DFT results

Al₅NiPd₄ (space group P4/mmm) / r2SCAN / lattice parameter a: 3.011 angstrom / lattice parameter c: 15.13 angstrom / ρ: 7.494 g/cm3 / mean nearest-neighbour (NN) spacing: 2.599 angstrom / shortest interatomic distance: 2.522 angstrom
As₂Hf₆N₁₀Sc₉ (space group Cm), long dopant–dopant distance / r2SCAN / lattice parameter a: 10.98 angstrom / b-axis lattice constant: 10.02 angstrom / lattice parameter c: 8.122 angstrom / minimum As–As separation: 4.780 angstrom
AsCuSr (space group I4₁md), Ag incorporated on the Sr sublattice (AgSr), 1/10 substitution / r2SCAN / lattice parameter a: 4.263 angstrom / lattice parameter c: 14.53 angstrom / average distance from the dopant site to its 12 nearest neighbors: 3.263 angstrom / volume change per atom: -1.408 %
HfN₆Zr₅ (space group P6̄m2) / r2SCAN / lattice parameter a: 3.178 angstrom / lattice parameter c: 16.44 angstrom
tetragonal iron hemiboride, Al incorporated on the B sublattice (AlB), 1/8 substitution / r2SCAN / lattice parameter a: 5.190 angstrom / lattice parameter c: 4.280 angstrom / average distance from the dopant site to its 10 nearest neighbors: 2.309 angstrom / volume change per atom: 5.043 %
AlN₆Sc₄Y (space group C2/m) / r2SCAN / lattice parameter a: 10.04 angstrom / b-axis lattice constant: 4.552 angstrom / lattice parameter c: 6.381 angstrom / ρ: 4.554 g/cm3 / mean nearest-neighbour (NN) spacing: 2.194 angstrom / β (conventional cell): 108.3 deg
Ca₂MgS₃ (space group Immm) / HSE06 / lattice parameter a: 3.898 angstrom / b-axis lattice constant: 5.593 angstrom / lattice parameter c: 11.72 angstrom / ρ: 2.609 g/cm3 / mean nearest-neighbour (NN) spacing: 2.712 angstrom / shortest interatomic distance: 2.660 angstrom
ordered Cs₀.₇₅K₀.₂₅Cl (space group Cmmm) / r2SCAN / lattice parameter a: 9.709 angstrom / b-axis lattice constant: 13.69 angstrom / lattice parameter c: 4.827 angstrom
ordered Mg₀.₅Hg₀.₅O (space group R3̄m) / r2SCAN / lattice parameter a: 3.199 angstrom / lattice parameter c: 18.04 angstrom
dicalcium germanate (space group Fddd), Sb incorporated on the Ge sublattice (SbGe), 1/6 substitution / r2SCAN / lattice parameter a: 6.373 angstrom / b-axis lattice constant: 10.23 angstrom / lattice parameter c: 12.23 angstrom / average distance from the dopant site to its 4 nearest neighbors: 1.975 angstrom / volume change per atom: 2.160 %
fluorite-type AuIn₂, Mn incorporated on the In sublattice (MnIn), 1/16 substitution / r2SCAN / lattice parameter a: 6.543 angstrom / average distance from the dopant site to its 4 nearest neighbors: 2.787 angstrom / volume change per atom: -1.001 %
Mg6LaCu2 (space group P4/mmm) / r2SCAN / lattice parameter a: 4.341 angstrom / lattice parameter c: 10.40 angstrom
monoclinic fergusonite lutetium orthoniobate, Ag incorporated on the Nb sublattice (AgNb), 1/4 substitution / HSE06 / lattice parameter a: 6.840 angstrom / b-axis lattice constant: 10.79 angstrom / lattice parameter c: 5.017 angstrom / average distance from the dopant site to its 4 nearest neighbors: 1.972 angstrom / volume change per atom: -0.288 %
Pd6AuZn2, (010) film, about 11 Å thick ({001} on the underlying tetragonal axes) / PBEsol / lattice parameter a: 3.981 angstrom / b-axis lattice constant: 12.00 angstrom / mean nearest-neighbour (NN) spacing: 2.641 angstrom / vertical distance between the top and bottom atoms: 9.128 angstrom
inverse Heusler CoMn₂Si (space group F4̄3m) / PBEsol / lattice parameter a: 5.548 angstrom / ρ: 7.656 g/cm3 / mean nearest-neighbour (NN) spacing: 2.403 angstrom / mean Mn–neighbor distance (8 nearest neighbors): 2.403 angstrom
Mg₃S₄Se₂Zn₃ (space group P3m1), P incorporated on the S sublattice (PS) (site 3 of 4), x_P = 25% / r2SCAN / lattice parameter a: 3.949 angstrom / lattice parameter c: 19.83 angstrom / average distance from the dopant site to its 4 nearest neighbors: 2.416 angstrom / volume change per atom: 0.412 %
CdP2 (space group Pna21), Li substituting for Cd, 1 in 8 / r2SCAN / lattice parameter a: 9.867 angstrom / b-axis lattice constant: 5.423 angstrom / lattice parameter c: 5.205 angstrom / average distance from the dopant site to its 4 nearest neighbors: 2.511 angstrom / volume change per atom: -0.793 %
TaZn3 (space group P4/mmm), Cu substituting for Zn (next to 4 Ta and 8 Zn), 1 in 24 / r2SCAN / lattice parameter a: 2.854 angstrom / lattice parameter c: 7.206 angstrom / average distance from the dopant site to its 12 nearest neighbors: 2.731 angstrom / volume change per atom: -0.567 %
Pt9CuZn2 (space group P4/mmm), Au substituting for Zn, 12.5% Au / r2SCAN / lattice parameter a: 3.891 angstrom / lattice parameter c: 11.69 angstrom / average distance from the dopant site to its 12 nearest neighbors: 2.800 angstrom / volume change per atom: 0.479 %
MgPt₆Y (space group P4/mmm) / r2SCAN / lattice parameter a: 4.026 angstrom / lattice parameter c: 7.999 angstrom
Pb6S5Te (space group P2/m), Bi substituting for Te, 1 in 4 / r2SCAN / lattice parameter a: 7.414 angstrom / b-axis lattice constant: 4.295 angstrom / lattice parameter c: 10.50 angstrom / average distance from the dopant site to its 6 nearest neighbors: 3.116 angstrom / volume change per atom: -0.448 %
cubic perovskite Br₃CsYb, I incorporated on the Br sublattice (IBr), 1/24 substitution / HSE06 (remark: doubtful) / lattice parameter a: 5.810 angstrom / average distance from the dopant site to its 2 nearest neighbors: 3.039 angstrom
nickel monosilicide (space group Pmmn) / r2SCAN (remark: doubtful: the k-mesh, or the interpolation on it, may be too coarse) / lattice parameter a: 2.950 angstrom / b-axis lattice constant: 3.282 angstrom; vs measured: a = 3.021 Å (synchrotron powder XRD, on the paper's own axes)
GaAl2AsSb2 (space group I-4m2) / HSE06 / lattice parameter a: 4.248 angstrom / lattice parameter c: 17.93 angstrom / ρ: 4.539 g/cm3 / mean nearest-neighbour (NN) spacing: 2.576 angstrom / shortest interatomic distance: 2.518 angstrom